First-principles data

With HSE06+D3(BJ), we obtain for PdPtIn<sub>2</sub>F<sub>12</sub> [C2/m, monoclinic] (remark: doubtful: a missing or small moment may come from starting with too little spin, or none) a calculated energy band gap of 1.04 eV.
With r2SCAN, we obtain for Cd replacing Mg (next to 12 Mg) in Mg<sub>7</sub>Au [Fm-3m, cubic] (1 in 56) a lattice parameter along the a axis of 8.703 angstrom, a mean dopant-site bond length (CN = 12) of 3.053 angstrom and a relative variation of the volume per atom of -0.443 %.
When MgSc2Se4 (Fd-3m) is measured, the optical gap is 2.3 eV (a weak edge, below a stronger one near 2.8 eV, at 295 K, from a Tauc plot of absorption, on a powder). With HSE06, we obtain for a neutral native Mg interstitial in spinel MgSc<sub>2</sub>Se<sub>4</sub> [Fd-3m, cubic] (28-atom cell) a calculated maximum gap around the Fermi energy of 1.987 eV, a calculated HOMO-LUMO gap of 0.000 eV and a highest spin magnetic moment among all atomic sites of 0.000 μB.
Calculations on La<sub>4</sub>AgZn<sub>2</sub>Al [R-3m, rhombohedral] with HSE06 (remark: doubtful: it includes the strain energy of another functional's geometry) yield a ΔH<sub>f</sub> of -0.34 eV per atom.
With LDA, we obtain for S replacing O in La<sub>3</sub>BiO [R-3m, rhombohedral] (1 in 9) (remark: doubtful: it includes the strain energy of another functional's geometry) an energy of substitution of 2.80 eV.
With HSE06, we obtain for the (11-20) surface of CdGaSbSe [R3m] (19.4 Å film) an EA of 3.94 eV.
Calculations on the ScMnSi (100) surface [P4/nmm, tetragonal] (5.6 Å film) with HSE06 yield a magnetic moment per atom of 1.10 μ_B/atom.
Calculations on the HfTi<sub>2</sub>Al<sub>4</sub> (101) surface [I4/mmm, tetragonal] (16.6 Å film) with SOGGA yield a work function of 4.43 eV.
With r2SCAN+rVV10, we obtain for C replacing O (6-fold site) in BaZrO<sub>3</sub> [I4/mcm, tetragonal] (1 in 24) an energy of substitution of 9.03 eV.
With HSE06, we obtain for the CuBO<sub>2</sub> (110) surface [I-42d, tetragonal] (9.1 Å film) an EA of 2.80 eV.
Calculations on the Ru<sub>4</sub>FeAl<sub>5</sub> (110) surface [P4/mmm, tetragonal] (4.2 Å film) with PBEsol yield a surface energy σ of 2.49 J m⁻².
With vdW-DF2, we obtain for Mo substituting for Cr in SrCrO4 [I41/a] (1 in 4) (remark: doubtful: it includes the strain energy of another functional's geometry) an energy of substitution of -1.32 eV.
Calculations on Cl replacing Se (next to 2 Pt and 1 Ta) in a sheet of TaPtS<sub>2</sub>Se<sub>2</sub> (12.5% Cl) with SOGGA yield a mean density of states in a window of roughly ±0.4 eV centred on E<sub>F</sub> of 0.239 states/eV per atom.
With PBEsol, we obtain for the MgBe<sub>2</sub>Zn<sub>2</sub>S<sub>5</sub> (11-20) surface [R3m, rhombohedral] (3.7 Å film) an ionization potential (IP) of 6.47 eV.
With PBEsol, we obtain for the NaBeP (101) surface [P4/nmm, tetragonal] (13.0 Å film) a calculated energy band gap of 0.64 eV.
Calculations on a neutral In vacancy (site 2 of 2) in Sc<sub>5</sub>In<sub>3</sub>N<sub>8</sub> [P2/m, monoclinic] (32-atom cell, from the pure elements) with r2SCAN+D3(BJ)-ATM yield a formation energy of 5.58 eV.
Calculations on Ge replacing Se in chalcopyrite AgGaSe<sub>2</sub> (25% Ge) with PBEsol yield a calculated HOMO-LUMO gap of 0.020 eV.
Calculations on GaAl<sub>3</sub>P<sub>3</sub>Sb [R3m, rhombohedral] with HSE06 yield a calculated maximum gap around the Fermi energy of 1.211 eV and a calculated HOMO-LUMO gap of 1.211 eV.
Calculations on RbFeS<sub>2</sub> [C2/c, monoclinic] with r2SCAN yield a magnetic moment per atom of 0.75 μ_B/atom.
With PET-OMat-S+D3(BJ) (machine-learned potential), we obtain for a neutral Cu interstitial in CuN3C3H4Cl [P-1] (24-atom cell, from the pure elements) a formation energy of 1.59 eV.
With r2SCAN, we obtain for Hf<sub>2</sub>TiMo<sub>9</sub> [Immm, orthorhombic] a bulk modulus of 218 GPa.
Calculations on Ag replacing Ge in WGe<sub>2</sub> [I4/mmm, tetragonal] (1 in 18) with HSE06 yield a mean density of states in a window of roughly ±0.4 eV centred on E<sub>F</sub> of 0.269 states/eV per atom.
Calculations on the (11-20) surface of Sc2PAs [R-3m] (9.4 Å film) with r2SCAN yield a surface energy σ of 1.61 J m⁻².
Calculations on HfZrTi<sub>4</sub>N<sub>6</sub> [Cm, monoclinic] with AM05 (remark: doubtful: it includes the strain energy of another functional's geometry) yield a ΔH<sub>f</sub> of -1.80 eV per atom.
With HSE06, we obtain for N replacing C in CsC<sub>2</sub>O<sub>2</sub> [C2/m, monoclinic] (1 in 16) an energy of substitution of 2.14 eV.
Calculations on BaSb3 [C2/m] with N12 yield a mean density of states in a window of roughly ±0.4 eV centred on E<sub>F</sub> of 0.238 states/eV per atom.
Calculations on NiAuSn<sub>6</sub> [C2/m, monoclinic] with vdW-DF-C09 (remark: doubtful) yield a mean density of states in a window of roughly ±0.4 eV centred on E<sub>F</sub> of 0.473 states/eV per atom.
Calculations on Li replacing Mg in MgAuAg<sub>3</sub> [C2/c, monoclinic] (1 in 6) with HSE06 (remark: doubtful: it includes the strain energy of another functional's geometry) yield an energy of substitution of 0.18 eV.
Calculations on TiSnS<sub>4</sub> [Imma, orthorhombic] with r2SCAN yield an effective mass of electrons of 0.24 m_e.
With r2SCAN, we obtain for Ge replacing Sb (site 1 of 3) in In<sub>7</sub>AlAs<sub>5</sub>Sb<sub>3</sub> [Pm, monoclinic] (1 in 6) an energy of substitution of 1.07 eV.
With r2SCAN+D3(BJ), we obtain for Zr<sub>2</sub>VSe<sub>6</sub> [R-3, rhombohedral] (remark: doubtful) a mean density of states in a window of roughly ±0.2 eV centred on E<sub>F</sub> of 0.377 states/eV per atom.
With PBEsol, we obtain for the V<sub>4</sub>W<sub>5</sub> (001) surface [C2/m, monoclinic] (6.5 Å film) a surface energy σ of 3.97 J m⁻².